Computed values

Task: estimate the r²SCAN+rVV10 result for the (1 1 2) surface plane of ordered InSb0.5As0.5 (P-4m2, no. 115).
Answer: surface energy σ 0.6 J/m²

As measured, Ca2PbO4 (Pbam) has a volume of 13.73 Å³/atom (diffraction).
Task: estimate the r²SCAN+rVV10 result for Ca2PbO4 (Pbam).
Answer: atomic volume 14 Å³/atom

Task: estimate the r2SCAN result for FeCo3Ge (R3m, no. 160).
Answer: bulk modulus 183 GPa

Task: estimate the r2SCAN result for the (1 1 0) surface plane of Ti4N (Cmmm, no. 65).
Answer: vacuum work function 3.9 eV